DFT (r2SCAN) predicts that tetragonal BeCu2SnTe4 (I-4) (remark: without LO-TO splitting) has an ω_max(Γ) of 420 1/cm.

Experimentally, unstrained GeSe (gamma, hexagonal layered, P63mc) has a highest zone-centre phonon of 269 cm⁻¹ (Raman spectroscopy). r2SCAN+rVV10 predicts that rhombohedral GeSe (R-3m) (strained +3.6% in shear between [1-100] and [11-20]) (remark: without LO-TO splitting) has an ω_max(Γ) of 258 1/cm.